Calculated properties

We ran HSE06+D3 on C15 Cr2Zr (remark: in its own antiferromagnetic order) and found that its net magnetic moment μ is 0.00 μB/atom.

Experiment gives NbPt3 (P21/m) a volume of 15.35 Å³/atom (diffraction). We ran MS2 on NbPt3 in P21/m and found that its cell volume per atom is 15.3 A^3/atom.

When C14 Fe2Sc is calculated with AM05, the E_f is -0.23 eV atom⁻¹.

When UB2 in P6/mmm is calculated with AM05, the net magnetic moment μ is 0.00 μB/atom.

Experiment gives TlI (Pm-3m) a volume of 36.99 Å³/atom (diffraction). We ran HSE06+D3 on CsCl-type TlI in Pm-3m, No. 221 and found that its cell volume per atom is 35.5 A^3/atom.

Experimentally, OsS2 (Pa-3) has a formation enthalpy of -35 kcal/mol, or -0.506 eV/atom (298 K). When erlichmanite (OsS2) is calculated with BEEF-vdW, the E_f is -0.30 eV atom⁻¹.

Measurements on Bi2Mo3O12 (P21/c) find a volume of 13.99 Å³/atom (diffraction). We ran PBE+D3 on Bi2Mo3O12 in P21/c (remark: D3 may have made this false; it relaxed far from the starting structure) and found that its cell volume per atom is 14.5 A^3/atom.

In the lab, BiTeI (P3m1) shows a band gap of 0.38 eV (trigonal layered ambient-pressure phase). When trigonal BiTeI in P3m1, No. 156 is calculated with HSE06+D3, the computed electronic band gap is 1.56 eV.